* Y3InTe6 in #36: DFT (r2SCAN) V/N 34 A^3/atom
* Ba2Mg4BiSb3 in #164: DFT (r2SCAN) V/N 33 A^3/atom
* Bi2Ge2O7 in #14: DFT (r2SCAN) V/N 15 A^3/atom
* TiRuO4 in #65: DFT (r2SCAN) V/N 11 A^3/atom
* As2O2S in #14: r2SCAN+rVV10 V/N 18 A^3/atom
* RbTlNb2Mo2O12 in R3m: DFT (r2SCAN) V/N 14 A^3/atom
* Na2Ni2Co3AlO12 in #157: DFT (r2SCAN) V/N 10 A^3/atom
* Mn2GeO4 in #55: r2SCAN+U V/N 10 A^3/atom
* LiAg3 in #194: DFT (r2SCAN) V/N 17 A^3/atom
* Fr2Cs2Se in #166: DFT (r2SCAN) V/N 76 A^3/atom
* rock-salt YbTe: r2SCAN+rVV10 V/N 30 A^3/atom [measured: volume 32.31 Å³/atom (diffraction)]
* Be3MoN4 in P-43m: hybrid DFT (HSE06) V/N 9 A^3/atom
* ordered Sr0.5Ca0.5O2 in #12: r2SCAN+rVV10 V/N 14 A^3/atom
* MgI2 in #136: hybrid DFT (HSE06) V/N 35 A^3/atom [measured: MgI2 (P-3m1): volume 34.18 Å³/atom (150 K, diffraction)]
* YCuO3 in #62: r2SCAN+U V/N 11 A^3/atom
* PtS2 in #10: vdW-DF-cx V/N 20 A^3/atom [measured: PtS2 (P-3m1): volume 18.26 Å³/atom (diffraction)]
* K2NaSb in F-43m: r2SCAN+rVV10 V/N 32 A^3/atom
* MgMn(BO3)2 in #148: r2SCAN+U V/N 9 A^3/atom
* La2Ti2SiO9 in #12: DFT (r2SCAN) V/N 12 A^3/atom [measured: volume 12.42 Å³/atom (diffraction)]
* MgSi2C2 in #166: hybrid DFT (HSE06) V/N 11 A^3/atom
* Zr3Ag in #221: r2SCAN+rVV10 V/N 21 A^3/atom [measured: Zr3Ag (P4/mmm): volume 20.78 Å³/atom (diffraction)]
* Sr2AlRhO6 in #8: DFT (r2SCAN) V/N 12 A^3/atom
* O1-CoO2 in #164: r2SCAN+U+rVV10 V/N 10 A^3/atom [measured: CoO2 (Cm): volume 10.12 Å³/atom (diffraction)]
* KLaSn2Te2O12 in #149: DFT (r2SCAN) V/N 15 A^3/atom
* RaSrCu4O8 in #47: hybrid DFT (HSE06) V/N 15 A^3/atom
* ScTiWC3 in P3m1: DFT (r2SCAN) V/N 11 A^3/atom
* Sc5GaS4 in I4/m: DFT (r2SCAN) V/N 18 A^3/atom
* AgMg2InS4 in #65: DFT (r2SCAN) V/N 19 A^3/atom
* Ba2MgBi2F2 in #129: r2SCAN+rVV10 V/N 28 A^3/atom
* Cu4SiAsSe4 in I-4: DFT (PBEsol) V/N 20 A^3/atom
* GeSi2 in P42/ncm: DFT (r2SCAN) V/N 22 A^3/atom
* Mo2O3(PO4)2 in #42: r2SCAN+U V/N 14 A^3/atom [measured: Mo2O3(PO4)2 (Pnma): volume 13.79 Å³/atom (diffraction)]